DFT results

## HfZrTi2N4 (space group F222)
r2SCAN results
average volume per atom: 10.8 A^3/atom

## CrTi₂VC₄ (space group No. 12), (100) plane strained biaxially by -0.8%
PBEsol results
average volume per atom: 9.0 A^3/atom

## Mg₅ZnO₆ (space group No. 65), at 2.5 GPa
PET-OMat-S (machine-learned potential) results
average volume per atom: 9.6 A^3/atom

## BiSbSTe₂ (space group No. 160), (0001) plane strained biaxially by +2%
PBEsol+D3(BJ) results
average volume per atom: 28.2 A^3/atom

## Zn₃As₂ (space group No. 224)
PET-OMat-S (machine-learned potential) results
average volume per atom: 21.2 A^3/atom
measured: volume = 19.61 Å³/atom (diffraction)

## alpha-cristobalite SiO₂
PBE results
average volume per atom: 15.4 A^3/atom
measured: volume = 14.35 Å³/atom (diffraction)

## Mo₄SSe₆Te (space group No. 6), +3% uniaxial deformation along [010]
PBE+D3(BJ) results
average volume per atom: 20.3 A^3/atom

## TaVH (space group No. 8), (001) plane strained biaxially by +1.5%
PBEsol results
average volume per atom: 11.1 A^3/atom

## CdAl2HfO6 (space group P-3m1)
PET-MAD-S 1.6 (machine-learned potential) results
average volume per atom: 11.2 A^3/atom

## alpha-Ga₂O₃ (space group No. 167)
GFN1-xTB (tight binding) results
average volume per atom: 10.4 A^3/atom
measured: Ga2O3 (C2/m): volume = 10.44 Å³/atom (273 K, diffraction)

## scheelite-type HfGeO₄
LAK results
average volume per atom: 10.6 A^3/atom
measured: volume = 10.34 Å³/atom (diffraction)

## HfWO5 (space group I4mm), at 8 GPa
PET-OMAD-S (machine-learned potential) results
average volume per atom: 18.0 A^3/atom

## Mg₆N₂PSb (space group No. 123)
PBEsol results
average volume per atom: 15.3 A^3/atom

## FePtAuNi (space group No. 47)
PW91 results
remark: not the ground state
average volume per atom: 14.4 A^3/atom

## zinc-blende GaAs (space group No. 216)
GFN1-xTB (tight binding) results
average volume per atom: 24.1 A^3/atom
measured: volume = 22.59 Å³/atom (diffraction)

## Pb₂GaTaN₄ (space group No. 99)
PBEsol results
average volume per atom: 14.7 A^3/atom